Simulation summary

* Sc2GeSe4 in R-3m: r²SCAN crystal density 4.64 g/cm³, cohesive energy (E_coh) 4.52 eV per atom
* Zr4BeB7 in P-6m2: r²SCAN formation energy -0.94 eV per atom
* CaV2O6 in C2/m: r2SCAN+U formation energy -2.69 eV per atom [expt.: formation enthalpy = -2329 kJ/mol (298 K, Kubaschewski's thermochemical tables)]
* thortveitite-type yttrium pyrosilicate, temperature: 300: Boltzmann equation in PET-MAD, on a structure that the potential relaxed and DFT didn't average lattice thermal conductivity at 300 K from the Boltzmann transport equation with a machine-learned potential 8.53 W/(m K), lattice thermal conductivity along the most conductive direction at 300 K from the Boltzmann transport equation with a machine-learned potential 10.97 W/(m K), MLIP-BTE phonon thermal conductivity at 300 K, minimised over all directions 6.56 W/(m K), ratio of largest to smallest principal lattice thermal conductivity at 300 K from the phonon Boltzmann equation with a machine-learnt potential 1.67, κL,avg (300 K, isotopically pure, BTE, MLIP) 8.54 W/(m K), average phonon broadening relative to mode frequency at 300 K from the BTE with a machine-learning force field 1.77 % [expt.: thermal conductivity = 5.4 W/(m K) (295 K)]
* Rb4Hf4Ge3O16 in P1, triclinic: r2SCANh static dielectric constant κ 8.6
* Sc3Ga4O10 in R-3m, rhombohedral: r²SCAN formation energy -2.73 eV per atom
* Na7ScSe2 in R-3m, rhombohedral, spin-orbit: if heavy: r²SCAN ρ(300 K) for 8 nm × 8 nm wire (r2SCAN, SOC-corrected where applicable) 19.3 micro-ohm cm
* NbPtGe in Pnma, orthorhombic: r²SCAN crystal density 12.45 g/cm³, energy relative to competing phases -9 meV/atom, cohesive energy (E_coh) 5.90 eV per atom, N(EF) 0.53 per eV per atom
* Cs5Tl3Ni8Cr12O48 in R3, rhombohedral: r2SCAN+U (remark: without scattering by spins) lattice thermal conductivity along the a axis at 300 K from the Boltzmann transport equation with r2SCAN+U 0.76 W/(m K), lattice contribution to the thermal conductivity along b at 300 K (Peierls–Boltzmann equation, r2SCAN with a Hubbard U correction) 0.76 W/(m K), κL along c at 300 K (r2SCAN+U, phonon BTE) 0.75 W/(m K), lattice thermal conductivity along the most conductive direction at 300 K (BTE, r2SCAN+U) 0.76 W/(m K), average lattice thermal conductivity of the isotopically pure crystal at 300 K (BTE, r2SCAN+U) 0.76 W/(m K)
* Fe2ZnGa4Ge in Pnnm, orthorhombic, temperature: 600, bands: hse06, carriers: holes, doping: 19: perturbation theory (r2SCAN) ε∞ (AMSET input) 23.1
* GaCr2Te4(1 0 0) slab in Fd-3m, cubic: r²SCAN surface formation energy 0.42 J/m²
* Cs2HgSnSe4 in I-42m, tetragonal: r2SCAN+rVV10 magnetic moment 0.00 μ_B/atom